When orthorhombic CuGe [Immm] is calculated with BEEF-vdW, the theoretical band gap is 0.00 eV. When orthorhombic Ru3Rh3Al2 [Pmmm] is calculated with MACE-MPA-0 (machine-learned potential), the bulk modulus K is 213 GPa. When tetragonal Sr2AlBiO6 [I4/m] is calculated with DFT-PBEsol (remark: doubtful), the hole eff. mass (directional harmonic avg.) is 1.653 m₀. We ran DFT-PBEsol on rhombohedral MnFe3Ge4 [R3] (at the lattice parameters of MnFe3Si4) and found that its DOS within ~0.2 eV of E_F is 0.900 states/eV per atom, its spin polarization near the Fermi level is -12.27 % and its highest spin magnetic moment among all atomic sites is 0.522 μB. When Ba2SrHf3O9 [P4/mmm] is calculated with DFT-PBEsol, the ΔH_f is -3.51 eV per atom. We ran DFT-r2SCAN on rhombohedral ordered Hg0.25Cd0.75S [R3m] and found that its isotropic shear modulus μ (Hill approximation) is 16.35 GPa, its VRH Young's modulus is 45.01 GPa, its c11 is 88.47 GPa, its c12 is 49.59 GPa and its c13 is 43.82 GPa. We ran PET-MAD-S 1.6 (machine-learned potential) on monoclinic Cs2TiF2I4 [C2/m] (remark: without LO-TO splitting) and found that its top zone-centre optical mode is 657 1/cm. We ran DFT-HSE06 on PtCuO2 [P2/m] and found that its theoretical direct band gap is 1.407 eV. When Li6PS5Cl argyrodite is calculated with DFT-PBEsol, the V/N is 20.1 Å3/atom. We ran rVV10 on monoclinic C10H8I2N2Pt [C2/c] (P = 2 GPa) and found that its V/N is 11.6 Å3/atom. Experiment gives C10H8I2N2Pt (C2/c) at ambient pressure a volume of 13.24 Å³/atom (295 K, diffraction). We ran PET-MAD-S 1.6 (machine-learned potential) on monoclinic Ba3Cd4Ge2 [C2/m] and found that its bulk modulus K is 34 GPa. When NiAs-type chromous sulfide (at the lattice parameters of NbS) is calculated with HSE12s, the theoretical band gap is 0.00 eV.